Computed values

formula	space group	system	theory	remark	result	experiment
HgZn4Te5	I-4m2	-	DFT (PBEsol)	-	atomic volume 29 Å^3/atom	-
Cd2Hg2ZnS5	R3m	+1.5% biaxial strain in the (0001) plane, other dimensions held	PET-OMAD-S (machine-learned potential)	without LO-TO splitting	highest-frequency Γ mode without LO–TO splitting 308 1/cm	-
GaLiS<sub>2</sub>	No. 122	-	DFT (PBEsol)	-	lowest zone-centre optic mode frequency (negative when imaginary) 111.5 1/cm; mean high-frequency relative permittivity 5.040; orientationally averaged refractive index in the long-wavelength limit 2.245; extraordinary minus ordinary refractive index 0.072	-
La<sub>4</sub>O<sub>12</sub>Ti<sub>3</sub>	No. 148	biaxial ε<sub>∥</sub> = +0.75%, (0001) plane	r2SCAN meta-GGA	-	static ε<sub>r</sub> 67	-
B11 TiAu	P4/nmm	-	PET-OMAD-S (machine-learned potential)	-	atomic volume 16 Å^3/atom	TiAu (Pm-3m): volume 17.23 Å³/atom (diffraction)
ordered CuS<sub>0.8</sub>Te<sub>0.2</sub>	No. 160	-	rVV10	-	average DOS within approximately ±0.2 eV of the Fermi level 0.792 states/eV per atom	-
ordered Mg<sub>0.25</sub>Hg<sub>0.25</sub>Zn<sub>0.5</sub>Te	No. 115	same cell size and shape as CdHgZn<sub>2</sub>Te<sub>4</sub>	DFT (PBEsol)	without LO-TO splitting	highest-frequency Γ mode without LO–TO splitting 278 1/cm	-
AsGe<sub>5</sub>Ti<sub>3</sub>	No. 5	-	r2SCAN+SOC	-	atomic volume 16 Å^3/atom	-
AuCd-type MoPt	-	-	SevenNet-l3i5 (machine-learned potential)	-	lowest zone-centre optic mode frequency (negative when imaginary) 48.06 1/cm	-
intermetallic SrCa2LaNi	P4/mmm	-2.25% (100) biaxial strain, out-of-plane dimension fixed	r2SCAN+rVV10	-	average DOS within approximately ±0.2 eV of the Fermi level 0.707 states/eV per atom	-
ordered Rb<sub>0.5</sub>Na<sub>0.5</sub>ZnP	No. 164	-	PET-OMat-S (machine-learned potential)	-	formation energy -0.4 eV atom⁻¹	-
Ba<sub>2</sub>PbSe<sub>4</sub>Sr	No. 10	biaxial ε<sub>∥</sub> = +0.75%, (001) plane	DFT (PBEsol)	-	ΔE vs. the undeformed cell 0.707 meV atom⁻¹; mean in-plane stress σ<sub>∥</sub> (positive = tensile) 0.470 GPa	-
PdRh3	P-6m2	-	PET-OMat-S (machine-learned potential)	-	formation energy 0.1 eV atom⁻¹	-
Al<sub>4</sub>MoPt<sub>2</sub>Ta	No. 47	-	HSE06 hybrid DFT	-	computed E<sub>g</sub> 0.0 eV	-
Rh<sub>2</sub>Zr	No. 194	-	r2SCAN meta-GGA	-	mass density 10.25 g/cm3; mean distance to the closest neighbouring atom 2.647 Å; lattice constant a 4.486 Å; cell parameter along the c axis 5.523 Å; average distance from the Zr site to its 11 nearest neighbors 2.809 Å	-
GeSiC2	R3m	at 5 GPa	HSE06 hybrid DFT	-	computed E<sub>g</sub> 1.1 eV	-
AsOYZn	No. 166	-	HSE06 hybrid DFT	-	lattice constant a 3.957 Å; cell parameter along the c axis 30.92 Å; mass density 5.826 g/cm3; mean distance to the closest neighbouring atom 2.324 Å	-
Cu<sub>2</sub>InSScSe<sub>3</sub>	No. 1	same cell size and shape as Cu<sub>2</sub>InAlSe<sub>3</sub>S	DFT (PBEsol)	without LO-TO splitting	highest-frequency Γ mode without LO–TO splitting 374 1/cm	-
FeSi	Pm-3m	-2% biaxial strain in the (111) plane	PET-MAD-S 1.6 (machine-learned potential)	-	lowest zone-centre optic mode frequency (negative when imaginary) 327.6 1/cm	-
NbTiMo2	F-43m	-	DFT (PBEsol)	-	atomic volume 16 Å^3/atom	-
CaClNSr	No. 186	-	r2SCAN meta-GGA	-	CBM effective mass 0.72 m₀	-
MgZn3TeS2Se	Amm2	-	AK13	-	computed E<sub>g</sub> 2.1 eV	-
Al<sub>2</sub>OY<sub>6</sub>	No. 225	-	MS-B86bl	-	average DOS within approximately ±0.2 eV of the Fermi level 0.851 states/eV per atom	-
CaZrIr2	P4/mmm	-4.5% biaxial strain in the (001) plane	DFT (PBEsol)	doubtful	average DOS within approximately ±0.2 eV of the Fermi level 0.364 states/eV per atom; avg. Fermi velocity v<sub>F</sub> 7.240 10⁵ m/s	-
WRu2Ga	Fm-3m	-	r2SCAN meta-GGA	-	atomic volume 14 Å^3/atom	-
Ag<sub>4</sub>CaMg	No. 216	-	rSCAN	-	average DOS within approximately ±0.2 eV of the Fermi level 0.476 states/eV per atom	-
NbAu2	Immm	-	SCAN	-	average DOS within approximately ±0.2 eV of the Fermi level 0.475 states/eV per atom; avg. Fermi velocity v<sub>F</sub> 4.426 10⁵ m/s	-
S<sub>3</sub>ScY	No. 161	-	revPBE0	-	computed E<sub>g</sub> 3.8 eV	-
ordered Mg<sub>0.5</sub>Zn<sub>0.5</sub>Se	No. 33	-	r2SCAN meta-GGA	-	mean high-frequency relative permittivity 5.141; orientationally averaged refractive index in the long-wavelength limit 2.267	-
O<sub>4</sub>SiZn<sub>2</sub> phase II	-	-	r2SCAN meta-GGA	-	lowest zone-centre optic mode frequency (negative when imaginary) 103.6 1/cm	-
HfMoTi<sub>2</sub>	No. 71	same cell size and shape as HfTi<sub>2</sub>Cr	MS0	-	average DOS within approximately ±0.2 eV of the Fermi level 1.025 states/eV per atom; avg. Fermi velocity v<sub>F</sub> 3.374 10⁵ m/s	-
Hf<sub>2</sub>Si	No. 140	-	HSE12s	without LO-TO splitting	highest-frequency Γ mode without LO–TO splitting 349 1/cm	-